First-principles data

crystal & space group & theory & E$_{form}$ [eV per atom] & experiment \\
\hline
Ag$_{2}$Te & No. 221 & DFT (PBE) & 0.2 & Ag2Te (P21/c): formation enthalpy = -37.3 kJ/mol, or -0.129 eV per atom \\
CoPtH$_{2}$ & No. 166 & DFT (r2SCAN) & 0.0 & - \\
W$_{2}$ReB$_{2}$ & No. 128 & DFT (r2SCAN) & -0.3 & - \\
LaI$_{3}$ & No. 176 & DFT (PBEsol) & -1.5 & LaI3 (Cmcm): formation enthalpy = -664 kJ/mol (298 K) \\
Ni$_{2}$O(OH)$_{3}$ & No. 8 & r2SCAN+rVV10 & -1.1 & - \\
ScRu$_{3}$C & No. 221 & DFT (r2SCAN) & -0.3 & - \\
Hg$_{2}$S & No. 62 & r2SCAN+rVV10 & -0.1 & - \\
LiFeAs & No. 129 & DFT (PBE) & -0.5 & - \\